formula & space group & case & theory & cell volume per atom [Å^3/atom] & lab value \\
\hline
In2Ga2Se3Te & P3m1 & - & MACE-MPA-0+D3(BJ) (machine-learned potential) & 27.8 & - \\
zinc-blende SiGe & F-43m, No. 216 & - & PET-OMat-S (machine-learned potential) & 22.0 & - \\
Pd$_3$AgCu$_2$Sn$_2$ & Pm, No. 6 & biaxial ε$_∥$ = +1.6%, (001) plane & DFT-PBE & 16.6 & - \\
ferroelectric LiNbO$_3$ & - & - & DFT-PBE & 10.9 & volume = 10.62 Å³/atom (293 K, diffraction) \\